Calculated properties

The (001) surface of HfSe2 (space group P21/c) (12.9 Å film) was studied in PBEsol, where its CBM depth below vacuum equals 4.46 eV.
AgCuI2 (silver copper iodide) (space group No. 11) was studied in HSEsol, where its computed minimum vertical band gap equals 2.221 eV.
A Ga_Al center (next to 7 Al and 5 Ni) in Ni-Al compound Ni3Al5 (space group No. 12) (site fraction 1/20) was studied in PET-OMat-S (machine-learned potential), where its ΔE_sub equals 0.29 eV.
Within HSE03, Sr3SeTe2 (space group No. 187) is found to have a computed maximum gap around the Fermi energy of 2.512 eV and a computed energy gap between occupied and unoccupied states of 2.512 eV.
Within PET-OMat-S (machine-learned potential), a neutral Vac_V center in VCoSb (vanadium cobalt antimonide) (space group No. 216) (relative to the pure elements, supercell of 24 atoms) is found to have an E_f of -0.18 eV.
Within revPBE, CsCl-type AuMg (remark: doubtful) is found to have a DOS near EF (about ±0.4 eV) of 0.316 states/eV per atom.
Cd4HgS5 (cadmium mercury sulfide) (space group No. 160) was studied in PET-OMat-S+D3(BJ) (machine-learned potential) (remark: without LO-TO splitting), where its ω_max(Γ) equals 295 cm-1.
Within AM05, the (11-20) surface of ZrWC2 (zirconium tungsten carbide) (space group No. 187) (film thickness 7.6 Å) is found to have an electron work function of 2.96 eV.
Within optB88-vdW, a (0001) film of Fe3Sn (about 8 Å thick, with Ge for the outermost Sn) is found to have a magnetization M of 1.71 μ_B/atom.
Within PBE+D3(BJ), a neutral Al vacancy (site 1 of 2) in GaAlAs2 (space group R3m) (32-atom cell, from the pure elements) (remark: doubtful: it includes the strain energy of another functional's geometry) is found to have an E_f of 3.80 eV.
A neutral V_Nb center in A15 Nb3Ge (space group No. 223) (in the germanium-rich limit, using a cell of 32 atoms) was studied in vdW-DF-cx (remark: doubtful: it includes the strain energy of another functional's geometry), where its E_f equals 1.77 eV.
A neutral P vacancy (next to 4 Ga) in Ga5AlP2As4 (space group R3) (24-atom cell, from the pure elements) was studied in LDA (remark: doubtful: it includes the strain energy of another functional's geometry), where its E_f equals 3.46 eV.
Within r²SCAN, an In_Pb center in tetragonal perovskite TiPbO3 (with 25% indium) is found to have a net magnetic moment of the simulation cell (spin only) of 1 μB and a largest atomic spin magnetic moment of 0.424 μB.
Within PBE, a P_O center in AlLiC2O6 (space group No. 148) (site fraction 1/24) is found to have a net magnetic moment of the simulation cell (spin only) of 1 μB and a largest atomic spin magnetic moment of 0.174 μB.
Within PBE+D3(BJ), 2H-TaS2 (space group No. 194) is found to have a lattice parameter a of 3.300 Å and a lattice parameter c of 11.73 Å. Measurements on TaS2 (P63/mmc) find a = 3.317, c = 12.11 Å (powder XRD).
A neutral Ti vacancy (site 2 of 2) in Ti3CN2 (space group Immm) (30-atom cell, from the pure elements) was studied in LDA (remark: doubtful: it includes the strain energy of another functional's geometry), where its E_f equals 5.59 eV.
Within LDA, the (10-10) surface of Co-Ag compound CoAg (space group No. 166) (film thickness 6.3 Å) is found to have a computed band gap of 0.00 eV.
Within PET-OMat-S (machine-learned potential), the Rh-Co-Pt-Al compound RhCoPtAl3 (space group No. 71) is found to have a θD from elastic constants of 388.5 K.
The (110) surface of Sc-Hf-Ru compound ScHfRu2 (space group No. 123) (film thickness 4.6 Å) was studied in PBEsol (remark: doubtful: it includes the strain energy of another functional's geometry), where its E_surf equals 2.32 J/m^2.
Within LDA, ZrPtSi2 (zirconium platinum silicide) (space group No. 51) is found to have a formation energy from the elements of -0.74 eV per atom.
The (001) surface of IrCoSi2 (space group P21) (13.9 Å film) was studied in revPBE, where its electron work function equals 4.42 eV.
A sheet of HfSnSe2Te2 (space group Pm) (2 layers) was studied in r²SCAN (remark: doubtful), where its electron work function equals 5.57 eV.
Within HSE06@PBE, a neutral F_i center in Hf2GeSiO8 (space group No. 82) (supercell of 24 atoms) is found to have a computed maximum gap around the Fermi energy of 4.492 eV, a computed energy gap between occupied and unoccupied states of 1.526 eV, a net magnetic moment of the simulation cell (spin only) of 1 μB and a largest atomic spin magnetic moment of 0.252 μB.
Within PBE+D3(BJ), a sheet of Bi2Sb2SeTe5 (space group Pm) (2 layers) is found to have a cleavage energy of 0.45 J/m^2.